Benchmark for bixbyite Mn2O3 (Ia-3)

Bulk modulus
- calculated, PBEsol: 189.6 GPa
- measured: 169.1 GPa (powder, synchrotron X-ray diffraction in a diamond anvil cell)

Lattice constant a
- calculated, r2SCAN: 9.409 Å
- calculated, PBEsol: 9.382 Å
- measured: 9.41 Å (β, cI80)
- measured: 9.43 Å (D5_3 type)
- measured: 9.411 Å (bixbyite, cubic)
- measured: 9.408 Å (Mn2O3 type, cI80)

Cohesive energy
- calculated, r2SCAN: 5.07 eV/atom
- measured: 2267.9 kJ/mol, or 4.701 eV per atom (enthalpy of atomisation at 298 K)

Formation energy
- calculated, r2SCAN: -2.082 eV/atom
- calculated, vdW-DF-C09: -1.825 eV/atom
- calculated, LDA: -1.792 eV/atom
- calculated, PBEsol: -1.681 eV/atom
- calculated, r2SCAN+U: -2.01 eV/atom
- calculated, OFR2: -1.839 eV/atom
- measured: -959 kJ/mol, or -1.988 eV/atom (formation enthalpy, bixbyite, 298 K)
- measured: -958 kJ/mol, or -1.99 eV/atom (formation enthalpy, cubic, 298 K)
- measured: -971.1 kJ/mol, or -2.013 eV/atom (formation enthalpy, cubic, 293 K)

Density
- calculated, r2SCAN: 5.02 g/cm³
- calculated, PBEsol: 5.079 g/cm³
- calculated, r2SCAN+U: 4.95 g/cm³
- measured: 5.1 g/cm³ (bixbyite)
- measured: 4.81 g/cm³ (cubic)

Volume
- calculated, OFR2: 10.35 Å³/atom
- calculated, SevenNet-l3i5 (machine-learned potential): 11.1 Å³/atom
- calculated, vdW-DF-C09: 10.36 Å³/atom
- calculated, LDA: 9.687 Å³/atom
- calculated, PBEsol: 10.32 Å³/atom
- calculated, r2SCAN+U: 10.59 Å³/atom
- calculated, MACE-MPA-0 (machine-learned potential): 11.19 Å³/atom
- calculated, SevenNet-0 (machine-learned potential): 11.11 Å³/atom
- calculated, PET-OMat-S (machine-learned potential): 11.1 Å³/atom
- calculated, r2SCAN: 10.44 Å³/atom
- measured: 10.43 Å³/atom (diffraction)